Q: What does r2SCAN give for MnFe<sub>2</sub>Ge<sub>2</sub> (manganese iron germanide) (Pmma)?
A: The ΔH<sub>f</sub> is -0.05 eV per atom.

Q: What does r2SCAN give for TiNiSb (titanium nickel antimonide) (F-43m)?
A: The bulk elastic modulus is 138 GPa.

Q: What does PBE give for Th2S3-type Ti2O3 (Pnma)?
A: The volume is 9.3 Å3/atom.
Experiment gives Ti2O3 (R-3c) a volume of 10.53 Å³/atom (diffraction).

Q: What does r2SCAN give for Lu<sub>10</sub>Mn<sub>12</sub>CuC<sub>18</sub> (lutetium manganese copper carbide) (I-43m)?
A: The volume is 12.0 Å3/atom.

Q: What does HSE06 give for α-AlO<sub>2</sub>H?
A: The calculated direct band gap is 7.74 eV.

Q: What does PBE give for the La-Au-In compound La<sub>2</sub>AuIn (Fm-3m)?
A: The magnetic moment is 0.05 Bohr magnetons per atom.

Task: estimate the optB86b-vdW result for IrSeI (C2/m).
Answer: volume 25.0 Å3/atom

Task: estimate the r2SCAN result for Na<sub>2</sub>ZrBr<sub>6</sub> (sodium zirconium bromide) (P2<sub>1</sub>/c).
Answer: volume 30.1 Å3/atom

Q: What does r2SCAN give for Na<sub>3</sub>ZnH<sub>5</sub> (sodium zinc hydride) (I4/mcm)?
A: The ΔH<sub>f</sub> is -0.24 eV per atom.

Q: What does r2SCAN+D4 give for GeH<sub>4</sub> (C222<sub>1</sub>)?
A: The ρ is 2.07 g/cm^3.

Task: estimate the r2SCAN result for KCr<sub>5</sub>S<sub>8</sub> (potassium chromium sulfide) (C2/m).
Answer: ΔH<sub>f</sub> -1.15 eV per atom

Q: What does r2SCAN+rVV10 give for trirutile MgBi<sub>2</sub>O<sub>6</sub>?
A: The bulk elastic modulus is 147 GPa.

Q: What does r2SCAN, on the structure from r2SCAN+rVV10 give for RuSi<sub>4</sub>P<sub>4</sub> (P1)?
A: The electronic contribution to the dielectric constant (r2SCAN) is 13.48.

Task: estimate the a Pourbaix diagram (r2SCAN, with tabulated energies of ions and oxides) result for AgHgGaSe<sub>3</sub> (silver mercury gallium selenide) (C222<sub>1</sub>).
Answer: maximum fraction of atoms other than O and H dissolved or released as gas at pH 7 between −0.7 and 0.7 V 50 %, volume ratio of oxygen-containing solid products to the parent phase at its least stable potential between −0.7 and 0.7 V at pH 7 0.0 and maximum Pourbaix decomposition energy at pH 7 from −0.7 to 0.7 V 0.44 eV per atom

Task: estimate the PBE result for the Mn-Ni-Rh-Ga compound MnNiRh<sub>3</sub>Ga<sub>3</sub> (R-3m).
Answer: ρ 9.62 g/cm^3, E<sub>coh</sub> 4.72 eV per atom and total density of states (TDOS) at E<sub>F</sub> 0.44 per eV per atom

Task: estimate the PBE result for Hf<sub>3</sub>Ta<sub>2</sub>V<sub>2</sub>O<sub>13</sub> (hafnium tantalum vanadium oxide) (C2/m).
Answer: maximum on-site magnetic moment 1.73 μ_B, magnetisation μ<sub>0M</sub> 0.00 T, Fermi-level spin polarization magnitude 0.0 % and energy change from FM to the most stable non-FM ordering -122 meV per magnetic atom